Calculations on Ca3Ni7Zn2 in R-3m with r²SCAN yield a wavelength of the reflectance dip of 390 nm and a reflectivity at the dip of 39 %. With r²SCAN, we obtain for OP4Sc5 in I4 a ρλ along the worst axis of 34.1 ×10⁻¹⁶ Ω m². Calculations on KNdO8W2 in C2/m with r²SCAN yield an elastic constant C44 of 26.0 GPa, an elastic constant C55 of 48.9 GPa, an elastic constant C66 of 53.3 GPa, an elastic constant C15 of 12.5 GPa, an elastic constant C25 of 6.1 GPa and an elastic constant C35 of -0.8 GPa. With r²SCAN, we obtain for Ti2RuPd in P4/mmm a plasma energy ħω_p of 5.17 eV, an rms Fermi velocity ⟨v_F²⟩^(1/2) of 4.05 ×10⁵ m/s, a bulk resistivity × electron mean free path of 7.75 ×10⁻¹⁶ Ω m², a smallest principal plasma frequency of 5.02 eV, a ħω_p (max) of 5.25 eV and a best-axis ρλ of 7.25 ×10⁻¹⁶ Ω m². Calculations on CaMg8Rh4 in I4/mmm with r²SCAN yield a ρλ along the worst axis of 25.2 ×10⁻¹⁶ Ω m². With r²SCAN, we obtain for ScRu6As4 in P-6m2 a Re(ε) at 633 nm of 5.3 and an imaginary relative permittivity (2nk) at 633 nm of 25. Calculations on Cs2F5Tl in C2/m with r²SCAN yield an electron band mass of 0.86 m_0. Calculations on Fe2Hf3Si3 in Cmcm with r²SCAN yield a largest sphere-integrated spin magnetisation of 1.86 μ_B and an energy change from the most favourable altermagnetic order to the most favourable competing order of -33 meV per magnetic atom. Calculations on YZrTe4 in P2/m with r2SCAN+rVV10 yield an elastic constant C11 of 39.3 GPa, an elastic constant C12 of 17.8 GPa, an elastic constant C13 of 16.9 GPa, an elastic constant C22 of 56.8 GPa, an elastic constant C23 of 16.2 GPa and an elastic constant C33 of 57.3 GPa. Calculations on CrMnNi2 in I4/mmm with r²SCAN (remark: metallic, and in good metals electrons carry most of the heat) yield a bulk-to-shear modulus ratio of 1.56, a longitudinal sound velocity vL of 6.09 km/s, a transverse wave speed cT of 3.58 km/s, an average sound speed v_avg of 3.97 km/s, a Debye temperature TD of 520 K and a minimum lattice thermal conductivity of 1.4 W m-1 K-1. Calculations on B4U in P4/mbm with r²SCAN yield a bulk modulus K of 184 GPa. Experiment gives B4U (P4/mbm) a bulk modulus of 194.2 GPa (polycrystal, resonant ultrasound). Calculations on O8RbS2Sn in P-3 with r²SCAN yield a size of the spin moment per tin atom with spin-orbit interaction included of 0.23 μ_B and a net spin moment μS from a spin-orbit calculation of 1.00 μB per formula unit.